DFT results

Within r²SCAN, Cd2AsI (P3m1, no. 156) is found to have a calculated bandgap energy of 0.00 eV.
Within PBE, MoRuSi (P-62m) is found to have a cell volume per atom of 14.2 Å³ per atom.
SbTaCl8 (P2, no. 3) was studied in PBE+D3(BJ) (remark: doubtful), where its electron effective mass equals 2.28 mₑ.
SnOsSe (Pmn21, no. 31) was studied in vdW-DF-cx, where its calculated bandgap energy equals 0.59 eV.
ordered InAs0.25Sb0.75 (P-4m2, no. 115) was studied in PET-MAD-S 1.6 (machine-learned potential), where its incompressibility equals 46 GPa.
Fe5BeO8 (F-43m, no. 216) was studied in PBE+U, where its largest on-site spin moment equals 4.170 Bohr magnetons.
Experiment gives unstrained SnSe (Pnma) a smallest direct gap of 1.3 eV. Within GLLB-SC, alpha-stannous selenide (under biaxial strain of -2.4% in the (100) plane) is found to have a calculated smallest direct gap of 0.846 eV.
Within MACE-MPA-0 (machine-learned potential), CuAgRbBr4 (P4/nmm, no. 129) is found to have an isotropic shear modulus μ (Hill approximation) of 9.57 GPa, a VRH-averaged elastic modulus E of 24.09 GPa, a maximum zone-centre phonon frequency ω_max of the modelled cell of 204.5 cm^-1, a total-energy difference E − E(ordered I-4m2) of 30.01 meV/atom, a Voigt-Reuss-Hill Poisson ratio ν_VRH of 0.258 and a longitudinal sound velocity vl (polycrystalline) of 2.781 km/s.
ordered Sn0.75Si0.25C (P-43m, no. 215) (under biaxial strain of -2.4% in the (001) plane) was studied in PBE, where its strain energy per atom equals 13.91 meV/atom and its mean biaxial stress (tension positive) equals -6.508 GPa.
When GaAlO3 (alloy, R-3c) is measured, the band gap is 6.45 eV (film, XPS energy-loss onset). Within PBE0@PBE, GaAlO3 (Cm) (+2% biaxial strain in the (100) plane) is found to have a calculated smallest direct gap of 5.738 eV.
AlNiLi2O4 (C2/m, no. 12) was studied in optB88-vdW (remark: doubtful: it includes the strain energy of another functional's geometry), where its heat of formation equals -2.30 eV per atom.
Al3FeLu2 (R-3m, no. 166) was studied in PET-OMat-S (machine-learned potential), where its cell volume per atom equals 18.2 Å³ per atom.
Within PET-OMat-S (machine-learned potential), GeSi4C5 (R3m) is found to have a cell volume per atom of 10.8 Å³ per atom.
Within PBE, NiSnNb2O8 (C2/m) (-1% biaxial strain in the (001) plane) is found to have a magnetization M of 0.17 Bohr magnetons per atom.
BiNb6Sb (Pm-3, no. 200) was studied in PET-OMAD-S (machine-learned potential), where its lowest zone-centre optic mode frequency (negative when imaginary) equals 93.14 cm^-1.
When In (I4/mmm) is measured, the volume is 26.14 Å³/atom (diffraction). In (Pm-3m) was studied in PW91, where its cell volume per atom equals 29.7 Å³ per atom.